First-principles data

compound & symmetry & system & method & mean atomic volume [A^3/atom] & experimental value \\
\hline
MoO8Ti2Zr & P422 & at 4.5 GPa & r2SCAN & 10.0 & - \\
CoFe6Pt2Rh & P4mm & - & SevenNet-0 (machine-learned potential) & 12.7 & - \\
B2Fe3U & P6/mmm & - & SCAN+rVV10 & 10.2 & volume 11.04 Å³/atom (diffraction) \\
GeSc6Se4Sn & C2/m & - & SevenNet-l3i5 (machine-learned potential) & 21.4 & - \\
MoPt3 & I4/mmm & - & SevenNet-0 (machine-learned potential) & 15.6 & - \\
AlIn4P2Sb3 & C2 & - & PBEsol & 23.3 & - \\
In2Ga2SbTe3 & Imm2 & - & PET-OMat-S (machine-learned potential) & 28.2 & - \\
ClIZr & C2/m & - & HSE06+D3 & 27.4 & - \\